First-principles data

r2SCAN+D3(BJ) gives V₄Se₇S in P3m1 (nonmagnetic calculation) a computed band gap of 0.00 eV. HSE06 predicts that RbAlP in C2/m (+0.8% [010] uniaxial strain) has a computed band gap of 1.17 eV. HSE06 gives NiPtCuAl₃ in Pmm2 (under 7.5 GPa) a computed band gap of 0.00 eV. r2SCAN0 predicts that InAl₃P₄ in Amm2 (under biaxial strain of +2% in the (100) plane) has a computed band gap of 2.77 eV. HSE06 gives Zr₂ScN in P6₃/mmc a computed band gap of 0.00 eV. N12 predicts that In₄B₃N₆P in R3m has a computed band gap of 0.00 eV. HSE06 gives Sn₃Pb₃STe₅ in Cm (under biaxial strain of -0.8% in the (001) plane) a computed band gap of 0.59 eV. HSE06 gives Mg₂Hg₂SSe₃ in R3m (uniaxial ε_[1-100] = +1.5%, ε⊥ = 0) a computed band gap of 0.89 eV. HSE06 predicts that CrV₂CN₂ in Fmmm has a computed band gap of 0.00 eV. v2-sregTM predicts that BiAsS in Pnma has a computed band gap of 0.00 eV. HSE06 gives C₄H₁₀Cl₂N₆O₄Zn in P2₁/c (under 8 GPa) a computed band gap of 5.95 eV. PBEsol gives CsInMo2O8 in P-3m1 (+2.4% uniaxial strain along [11-20], other dimensions held) a computed band gap of 4.10 eV. AM05 gives TaCu in R-3m a computed band gap of 0.00 eV. r2SCAN predicts that LiAlSe₂ (lithium aluminum selenide) in Fdd2 has a computed band gap of 3.53 eV. Experimentally, LiAlSe2 (Pna21) has a band gap of 3.6 eV (powder, optical band gap). r2SCAN predicts that hydrogen bromide phase III (under biaxial strain of -2.4% in the (001) plane) has a computed band gap of 5.06 eV. HSE03 predicts that PbGe₂Br₆ in C2/m (remark: doubtful: the cells may differ in a second way, such as a distortion that only some of them made, so their differences needn't come from the stated change) has a computed band gap of 3.80 eV. HSE06 predicts that Ag2Sn2SiGeSe8 in C2 (-2% biaxial strain in the (010) plane) has a computed band gap of 0.00 eV. PBEsol predicts that Pt₅Sn₂ in P4/mmm has a computed band gap of 0.00 eV. HSE06 gives CaPbZn₂O₂S₂ in P3m1 a computed band gap of 3.40 eV. HSE06 gives KAgO₂ in Pmmm a computed band gap of 2.34 eV. HSE06 predicts that Hf₃ZrO₈ in P-4m2 (at the lattice parameters of Hf₃TiO₈) has a computed band gap of 6.16 eV. PBEsol gives Cd2Sn2SSeTe2 in R3m a computed band gap of 0.00 eV. HISS+SOC predicts that TiNb5NiPt in Pmm2 (-1.5% biaxial strain in the (100) plane) has a computed band gap of 0.00 eV. HSE06 predicts that La2Cu2O5 in Pbam (+2.4% biaxial strain in the (001) plane) has a computed band gap of 0.00 eV. HSE06 gives Ga3AlN3P in R3m (-0.5% biaxial strain in the (0001) plane) a computed band gap of 0.91 eV. PBE0 predicts that NaLa₂TlSe₄ in P2/m has a computed band gap of 2.73 eV. r2SCAN predicts that Nb₈Tl in I4/mmm has a computed band gap of 0.00 eV. SOGGA gives AuZn5Ga4 in R-3m a computed band gap of 0.00 eV. PBEsol gives FeO (iron(II) oxide) in I4/mmm (remark: not the ground state) a computed band gap of 0.00 eV. r2SCAN predicts that RuInO4 in P21/c (-1.5% biaxial strain in the (001) plane) has a computed band gap of 0.00 eV. HSE06 gives BaVO2H in P4/mmm a computed band gap of 2.35 eV. PBEsol predicts that ScGe₃S₆H₃ in R3m has a computed band gap of 0.84 eV.